First-principles data

tetragonal In2AlAs3 (I-4m2), on the lattice of In2AlP3
functional: GGA-PBE
theoretical E_gap: 1.03 eV

Mn2FePtZn4 (Pmmm), +2% uniaxial strain along [100]
functional: GGA-PBEsol
theoretical E_gap: 0.00 eV

cubic Na3SbO4 (P-43n)
functional: PW91
theoretical E_gap: 2.19 eV

monoclinic ZrTaWSi6 (P2)
functional: GGA-PBE
theoretical E_gap: 0.00 eV

tetragonal MgZnO2 (P-4m2)
functional: GGA-PBE
theoretical E_gap: 1.89 eV
expt.: Mg0.5Zn0.5O (alloy): band gap 4.5 eV (film)

cubic Mg2OsH6 (Fm-3m)
functional: HSE06@PBE
theoretical E_gap: 4.62 eV

Cd3PAs (P3m1), at 2 GPa
functional: revPBE+D3(BJ)
theoretical E_gap: 0.00 eV

trigonal Mn2AsBr (P3m1)
functional: optB88-vdW
theoretical E_gap: 0.00 eV

cubic Na2O (Pn-3m), on the lattice of Ag2O
functional: WC
theoretical E_gap: 0.84 eV

monoclinic SnGe3O8 (C2/m), +1% biaxial strain in the (001) plane, other dimensions held
functional: PBE0@PBE
theoretical E_gap: 3.06 eV

GeZr4O10 (I4/mmm), at 16 GPa
functional: GGA-PBE
theoretical E_gap: 0.51 eV

ScTaO4 (Cmmm), -1% biaxial strain in the (100) plane
functional: GW (G₀W₀@PBE)
theoretical E_gap: 4.12 eV

trigonal Mg4GeSiO8 (P3m1), +0.8% uniaxial strain along [0001]
functional: PBEsol+D3
theoretical E_gap: 3.85 eV

GeSSe, two-dimensional structure
functional: GGA-PBE
remark: doubtful: the gap is so narrow that the bands may be crossed or inverted
theoretical E_gap: 0.14 eV

InGaTe2 (I222)
functional: HSEsol
remark: doubtful: the k-points may have missed a band edge, or a crossing of bands
theoretical E_gap: 0.48 eV

monoclinic Li6SiMoO8 (Pm), +3% biaxial strain in the (001) plane
functional: r²SCAN
theoretical E_gap: 2.99 eV

NaLiTa2O6 (R3)
functional: HSE06@PBE
theoretical E_gap: 6.41 eV

3R-MoTe2
functional: SCAN
theoretical E_gap: 0.90 eV
expt.: MoTe2 (2H): band gap 1.0 eV (approximate value)

trigonal CdMgTe2 (P3m1)
functional: HSE06@PBE
theoretical E_gap: 2.11 eV

rhombohedral InAlP2 (R3m)
functional: r²SCAN
theoretical E_gap: 1.58 eV
expt.: Al0.5In0.5P (alloy, F-43m): smallest direct gap 2.69 eV (film, 5 K)

trigonal MgCdZn8O10 (P3m1), -1% uniaxial strain along [1-100]
functional: vdW-DF-C09
theoretical E_gap: 0.30 eV

hexagonal MoSSe (P-6m2), -1.5% biaxial strain in the (0001) plane
functional: HSE
theoretical E_gap: 1.32 eV
expt.: MoSSe (P3m1): optical gap 1.78 eV (film, 1 layer, 0 K, photoluminescence of the neutral exciton)

orthorhombic CuCoNi2Al4 (Pmmm), +2% uniaxial strain along [010]
functional: GGA-PBEsol
theoretical E_gap: 0.00 eV

tetragonal Pb2SnZrO6 (P4/mmm), on the lattice of Pb2SnTiO6
functional: GGA-PBEsol
theoretical E_gap: 2.44 eV